Crystal & Symmetry & observed & Theory & Remark & Result \\
\hline
Li$_3$Co$_2$P$_3$O$_{11}$ & P1 & - & r2SCAN & - & heat of formation -2.19 eV/atom \\
intermetallic Tb$_6$Ni$_7$Ga$_5$ & Cm & - & PBE & 4f moments left out & net magnetic moment μ 0.00 Bohr magnetons per atom \\
iron molybdenum bromide (FeMoBr$_6$) & Cc & - & r²SCAN+rVV10 & - & volume 27.7 Å³/atom \\
KAsSe$_2$ & Cc & KAsSe2 (P1): volume = 30.79 Å³/atom (diffraction) & r²SCAN+rVV10 & - & volume 30.3 Å³/atom \\
rubidium thallium copper fluoride (Rb$_2$TlCuF$_6$) & Fm$\bar{3}$m & - & r2SCAN & - & net magnetic moment μ 0.00 Bohr magnetons per atom \\
cesium manganese sulfide (Cs$_2$MnS$_2$) & Ibam & volume = 33.54 Å³/atom (diffraction) & r²SCAN+rVV10 & - & volume 31.9 Å³/atom \\
lutetium copper sulfide (LuCuS$_2$) & Pnma & - & r2SCAN & - & D$_{calc}$ 6.38 g/cc; formation energy ΔE$_{cp}$ relative to the most competing phases -16 meV/atom; crystal binding energy relative to isolated atoms 5.09 eV/atom \\
thallium silver mercury sulfide (TlAgHg$_3$S$_4$) & C2 & - & r²SCAN+rVV10 & - & heat of formation -0.18 eV/atom \\